Calculated properties

CaSn in P4/mmm by DFT-PBEsol -> ΔHf -0.67 eV per atom; vs observed: CaSn (Cmcm): formation enthalpy -38 kcal/mol, or -0.824 eV/atom (298 K)
ZrNbP in #62 by DFT-r2SCAN -> ⟨σ_abs⟩/V over the 700–1350 nm band for a small sphere in H₂O 4.6 μm² per μm³, ⟨σ_abs⟩/V over the 400–700 nm band for a small sphere in H₂O 13.3 μm² per μm³
BiAsO₄ in #141 by vdW-DF-cx -> mean atomic volume 14.3 Å³/atom; vs observed: BiAsO4 (P21/c): volume 13.35 Å³/atom (diffraction)
CsAsO2 in Ama2 by DFT-r2SCAN -> ΔHf -1.60 eV per atom
claudetite (As₂O₃) by the Bethe-Salpeter equation (on r²SCAN's bands) -> first bright exciton's total oscillator strength 4.38 per nm³, energy of the lowest singlet exciton relative to the lowest triplet 642.7 meV, oscillator strength of the first bright exciton along its strongest polarization direction 13.1 per nm³, lowest singlet exciton binding energy from the Bethe–Salpeter equation 0.785 eV, first bright exciton energy above S1 0.000 meV, splitting between the lowest singlet and the first non-dark singlet 0.000 meV
K4Po3 in P63mc by r²SCAN+rVV10 -> D_calc 4.08 g/cc, signed distance to the hull of all other phases (positive above) 84 meV atom⁻¹, cohesive energy of the solid 2.47 eV per atom
Al₃B₄N in #156 by DFT-r2SCAN -> ΔHf -0.34 eV per atom
LiBaP in P-6m2 by DFT-r2SCAN -> ε_inf 7.67, min. optical phonon freq. 113 1/cm, maximum zone-center phonon frequency with LO-TO splitting 412 1/cm, in-phase vibration frequency of Li and its periodic replicas 346 1/cm
LiNbCl₆ in #148, temperature: 600, doping: 21 by a relaxation time of 10 fs in r²SCAN with spin-orbit coupling -> (S²σ)_max for electron doping (CRTA, τ = 10 fs, T = 600 K) 17.9 μW/(cm K²), p-type PF_max (600 K, τ = 10 fs) 24.4 μW/(cm K²)
PbThTe in #129 by phonons alone in PBEsol, at 300 K -> 300 K mean free path of conduction electrons 19.8 nm
Na2Be2AsP in P-6m2 by r²SCAN, harmonic -> r2SCAN frequency of the lowest optical mode at Γ (negative values denote imaginary frequencies) 85 1/cm, r2SCAN maximum zone-center phonon frequency without the nonanalytic correction 626 1/cm, lowest wavenumber of the cell-doubling phonons calculated with r2SCAN (negative if imaginary) 46 1/cm, most negative vibrational frequency with the r2SCAN meta-GGA (0 if all frequencies are real) 0 1/cm, upper limit of the r2SCAN phonon spectrum 661 1/cm, first moment of the normalized r2SCAN phonon density of states 286 1/cm
Hf₂S₃ in #12 by r²SCAN, for the best-conducting or the mean polarisation -> lowest plasmon energy for the electric field along the most conductive direction or averaged over directions 20.92 eV
BeInPO4 in Pna21 by DFT-r2SCAN -> ε_inf 4.04
HgScGaI6 in P312 by r²SCAN+rVV10 -> theoretical bandgap energy 1.03 eV
FeCoAl₂ in #123 by DFT-r2SCAN -> theoretical bandgap energy 0.00 eV
Hf₂TiSb in #82 by DFT-r2SCAN -> magnetic moment per atom 0.00 Bohr magnetons per atom
Hf2CuSb3 in P-4m2 by the learned potential PET-MAD, at its own relaxed structure and not DFT's -> MLIP-optimized volume 21.83 Å³/atom, formation energy from geometry optimization with a machine learning interatomic potential alone -0.384 eV per atom, distance to the convex hull for the structure optimised solely with a machine-learnt potential 59 meV atom⁻¹
LiMnAuTe2 in P3m1 by r²SCAN+rVV10, averaged at 300 K -> mean hole effective mass mh* 0.71 m0
Sr2SnB6S12 in R-3 by DFT-r2SCAN -> magnetic moment per atom 0.00 Bohr magnetons per atom
Li₅NBr₂ in #71 by DFT-r2SCAN -> theoretical minimum direct band gap 2.86 eV
Ta₂SiCS₄ in #164 by r²SCAN+rVV10 -> −ε′/ε″ (633 nm) 0.00, 633 nm reflectivity 32 %
NaRhIn₂ in #63 by DFT-r2SCAN -> magnetic moment per atom 0.00 Bohr magnetons per atom
InSbO₄ in #109 by DFT-r2SCAN -> r2SCAN-calculated ε_inf 4.23
Li₃CaNbO₅ in #1 by DFT-HSE06 -> mean atomic volume 11.1 Å³/atom